DFT results

Within r²SCAN, Hg2SeTe (Pmn21, no. 31) is found to have a V/N of 32 Å³ per atom. Within GGA-PBEsol, Cd2MgS2Te (Imm2, no. 44) is found to have a frequency of the lowest Γ-point optical mode (negative values denote imaginary frequencies) of 48.05 1/cm. Within HISS, Bi2In2S (R-3m, no. 166) is found to have an electronic DOS in a window of about ±0.2 eV centered on the Fermi energy of 0.365 states/eV per atom. Bi2SiO5 (Cmc21) (-3% uniaxial strain along [100], other dimensions held) was studied in r²SCAN (remark: without LO-TO splitting), where its top zone-centre optical mode equals 1040 1/cm. Within GGA-PBEsol, TlIn3H4S4 (P1) is found to have a calculated band-gap energy of 1.2 eV. Mg2PtPd (P4/mmm) was studied in GGA-PBEsol, where its cell parameter a equals 2.988 angstrom, its lattice parameter c equals 6.897 angstrom, its D_calc equals 9.439 g/cm^3 and its mean nearest-neighbor separation equals 2.726 angstrom. Within GGA-PBEsol, InGa2N2As (P3m1, no. 156) (+1.2% biaxial strain in the (10-10) plane) is found to have a frequency of the lowest Γ-point optical mode (negative values denote imaginary frequencies) of 57.76 1/cm. Within HSE, Mg2NaAlTe4 (I-42m) (on the lattice of Mg2AgAlTe4) is found to have a calculated smallest direct gap of 3.401 eV. Within GGA-PBEsol, CeCuSi (P63/mmc) is found to have an electronic DOS in a window of about ±0.2 eV centered on the Fermi energy of 2.114 states/eV per atom, a spin polarisation of the electronic states near the Fermi level of 61.03 % and a largest atomic spin magnetic moment of 0.616 Bohr magnetons. Experiment gives CeCuSi (P63/mmc) an ordered moment of 1.25 μB (polycrystal, for Ce, 2.5 K, neutron powder diffraction). Within BLYP, gamma-Mg2GeO4 (-3% uniaxial strain along [001]) is found to have an elastic strain energy of 5.935 meV atom⁻¹ and an axial stress under uniaxial loading (tensile positive) of -5.959 GPa. RbKGaF5 (Pmmm) was studied in HSE, where its calculated smallest direct gap equals 8.012 eV. Within TASK, NaLi3TiS4 (P-43m, no. 215) is found to have a calculated band-gap energy of 3.4 eV. Al2PSb (R3m, no. 160) was studied in DFT-LDA, where its calculated band-gap energy equals 0.4 eV. La3TaO7 (C2221, no. 20) was studied in r²SCAN, where its formation energy from the elements equals -3.6 eV atom⁻¹. Within HSE, ScZr4Tl (Cmmm, no. 65) is found to have an electronic DOS in a window of about ±0.2 eV centered on the Fermi energy of 0.509 states/eV per atom, a GH of 45.48 GPa, a VRH Young's modulus of 115.3 GPa, a polycrystalline Poisson's ratio ν (Hill average) of 0.267, a polycrystalline P-wave velocity of 4.425 km s⁻¹ and a vt (polycrystal) of 2.494 km s⁻¹. Within HSE, CaFe2Si2 (I4/mmm, no. 139) is found to have an electronic DOS in a window of about ±0.2 eV centered on the Fermi energy of 0.398 states/eV per atom, a spin polarisation of the electronic states near the Fermi level of -17.39 % and a largest atomic spin magnetic moment of 3.030 Bohr magnetons. In5As3S3 (Pmm2, no. 25) was studied in r²SCAN, where its V/N equals 29 Å³ per atom. Within r²SCAN, TiVB4 (P6/mmm, no. 191) (1 + 1 superlattice) is found to have an electron-phonon interaction constant lambda of 0.301 and an electronic MFP λe (T = 300 K) of 12.18 nm. MnFeInGa (Pmmm, no. 47) (-3% biaxial strain in the (010) plane, other dimensions held) was studied in HSE, where its frequency of the lowest Γ-point optical mode (negative values denote imaginary frequencies) equals 101.8 1/cm. Within HSE, YPd2Al (P63/mmc, no. 194) (at 9 GPa) is found to have an electronic DOS in a window of about ±0.2 eV centered on the Fermi energy of 0.445 states/eV per atom. Within HISS+SOC, ScCuS2 (P3m1) is found to have a calculated smallest direct gap of 3.315 eV. Experiment gives it a smallest direct gap of 2.3 eV (optical absorption). Within r²SCAN, NiPt (R-3m) (+1.5% biaxial strain in the (10-10) plane) is found to have a total magnetic moment per atom of 0.6 μB per atom. When unstrained Ni0.5Pt0.5 (alloy, Fm-3m) is measured, the saturation moment per atom is 0.22 μB (average moment per atom). Within GGA-PBEsol, CaY2Pt3 (P4/mmm, no. 123) is found to have an electronic DOS in a window of about ±0.2 eV centered on the Fermi energy of 0.461 states/eV per atom, a GH of 36.60 GPa, a VRH Young's modulus of 97.51 GPa, a C11 of 138.4 GPa, a C12 of 82.22 GPa and a C13 of 72.95 GPa. TiZrSnS6 (Cm) was studied in vdW-DF2 (remark: doubtful: the cell and its end members may not have kept one structure), where its mixing energy relative to TiSn2S6 and TiZr2S6 in the C2/m structure equals 6.256 meV atom⁻¹. Sc3As2S (Immm, no. 71) was studied in HSE, where its V/N equals 19 Å³ per atom. Cs2CN2 (C2/m, no. 12) was studied in HSE, where its calculated smallest direct gap equals 4.016 eV. Hf2O (Pnnm, no. 58) was studied in r²SCAN, where its electronic DOS in a window of about ±0.4 eV centered on the Fermi energy equals 0.317 states/eV per atom and its maximum phonon frequency at Γ (simulation cell) equals 448.3 1/cm. Within DFT-LDA, TiAu4 (I4/m, no. 87) is found to have a V/N of 16 Å³ per atom. Mg2NiN2 (C2/m, no. 12) (+3% biaxial strain in the (001) plane) was studied in M06-SX (remark: doubtful), where its calculated band-gap energy equals 0.9 eV. Within HSE, Rb2Ga2SiGe (P-6m2, no. 187) (remark: without LO-TO splitting) is found to have a top zone-centre optical mode of 360 1/cm. Within HSE06+D3(BJ), BSe (R-3m) is found to have a calculated smallest direct gap of 3.960 eV. Nb2Pt (P4/nmm, no. 129) was studied in PET-OMAD-S (machine-learned potential), where its formation energy from the elements equals -0.4 eV atom⁻¹.